DFT results

When Lu substituting for Ca in CaSnO3 [R-3] (1 in 8) is calculated with DFT (r2SCAN), the lattice parameter along the a axis is 5.537 Å, the unit cell dimension c is 15.17 Å, the mean dopant–neighbour distance over the 6 closest atoms is 2.267 Å and the volumetric strain based on volume per atom is 0.402 %.

We ran DFT-PBEsol on a substitutional N impurity at the O site (NO) (next to 2 Li and 1 Ta) in LiTaO3 (lithium metatantalate) [Cmcm] (1 out of 18) and found that its lattice parameter along the a axis is 6.592 Å, its unit-cell edge length b is 7.561 Å, its unit cell dimension c is 5.638 Å, its mean dopant–neighbour distance over the 3 closest atoms is 1.967 Å and its volumetric strain based on volume per atom is 0.557 %.

We ran DFT-PBEsol on InZnCo2Ir2Ti2 [P-4m2] and found that its lattice parameter along the a axis is 4.255 Å and its unit cell dimension c is 6.105 Å.

When rhombohedral cadmium metastannate is calculated with DFT (r2SCAN), the lattice parameter along the a axis is 5.490 Å and the unit cell dimension c is 15.06 Å. Experiment gives CdSnO3 (R-3) a = 5.453, c = 14.96 Å.